Simulation summary

When undoped PbS0.5Se0.5 (alloy, Fm-3m) is measured, the band gap is 0.33 eV (300 K). With HSE06, we obtain for a neutral Se antisite on the S site (Se(S)) (site 1 of 3) in ordered PbS0.5Se0.5 (Pm) (24-atom supercell) a calculated largest spacing between adjacent energy levels near the Fermi level of 0.605 eV and a calculated electronic gap between occupied and empty levels of 0.605 eV.

Calculations on NaLi2LaBi2 (C2/m) with PBEsol yield a calculated largest spacing between adjacent energy levels near the Fermi level of 0.233 eV and a calculated electronic gap between occupied and empty levels of 0.233 eV.

With HSE06, we obtain for Te substituting for I (Te(I)) in NaICl2 (R-3m) (on 1 of 7 sublattice sites) (remark: doubtful) a calculated largest spacing between adjacent energy levels near the Fermi level of 1.031 eV.

Calculations on Cd substituting for Mg (Cd(Mg)) in magnesium aluminium oxide (Cmcm) (on 1 of 6 sublattice sites) with SCAN+rVV10 yield a calculated largest spacing between adjacent energy levels near the Fermi level of 5.198 eV and a calculated electronic gap between occupied and empty levels of 5.198 eV.

With SCAN+rVV10, we obtain for La2Ti2SiO9 (C2/m) a calculated largest spacing between adjacent energy levels near the Fermi level of 3.109 eV and a calculated electronic gap between occupied and empty levels of 3.109 eV.

With r²SCAN, we obtain for Si substituting for Al (Si(Al)) (site 1 of 2) in YScAlN3 (P3m1) (on 1 of 8 sublattice sites) a calculated largest spacing between adjacent energy levels near the Fermi level of 0.463 eV and a calculated electronic gap between occupied and empty levels of 0.000 eV.

Calculations on Se substituting for N (Se(N)) in Ba3ZnN2O (P4/mmm) (on 1 of 8 sublattice sites) with HSE06 yield a calculated largest spacing between adjacent energy levels near the Fermi level of 1.186 eV and a calculated electronic gap between occupied and empty levels of 0.000 eV.

With HSE06, we obtain for Cs substituting for Ba in Ba2LaTaO6 (R-3) (12.5% Cs) a calculated largest spacing between adjacent energy levels near the Fermi level of 4.901 eV, a calculated electronic gap between occupied and empty levels of 0.000 eV, a total spin moment ms of the cell of 1 μ_B and a largest on-site spin moment of 0.083 μ_B.

With HSE06, we obtain for AlSiP (P3m1) a calculated largest spacing between adjacent energy levels near the Fermi level of 1.766 eV and a calculated electronic gap between occupied and empty levels of 1.766 eV.

Experimentally, undoped Cu2ZnGeS4 (orthorhombic, Pmn21) has a band gap of 2.1 eV. With evGW0@r²SCAN, we obtain for W substituting for Ge (W(Ge)) in wurtzite-stannite CZGeS (on 1 of 4 sublattice sites) a calculated largest spacing between adjacent energy levels near the Fermi level of 0.927 eV and a calculated electronic gap between occupied and empty levels of 0.927 eV.

Measurements on B3Si (Imma) find a band gap of 2.0 eV (diffuse reflectance). Calculations on B3Si (C2/m) with PBEsol yield a calculated largest spacing between adjacent energy levels near the Fermi level of 1.325 eV and a calculated electronic gap between occupied and empty levels of 1.325 eV.

Experimentally, BaZrO3 (Pm-3m) has a band gap of 5.3 eV (cubic perovskite). Calculations on cubic barium zirconium oxide (Pm-3m) with B3PW91 yield a calculated largest spacing between adjacent energy levels near the Fermi level of 5.049 eV and a calculated electronic gap between occupied and empty levels of 5.049 eV.